First-principles data

PET-OMAD-S (machine-learned potential) gives tantalum(V) oxide (C2/m, #12) (at a pressure of 6 GPa) an atomic volume of 13.0 A^3/atom. When Ta2O5 (Pmmm) at ambient pressure is measured, the volume is 12.73 Å³/atom (diffraction).
DFT (PBEsol) gives Cd2Zn3O5 (Imm2, #44) an atomic volume of 13.3 A^3/atom.
rev-vdW-DF2 gives diphosphorus trisulfide (Pnma, #62) (remark: doubtful: it includes the strain energy of another functional's geometry) a ΔHf of -0.14 eV atom⁻¹. Measurements on P2S3 (phase not stated) find a formation enthalpy of -80 kJ/mol, or -0.166 eV/atom.
AM05 gives MgLaSn (I4/mmm, #139) (remark: doubtful: it includes the strain energy of another functional's geometry) a ΔHf of -0.63 eV atom⁻¹.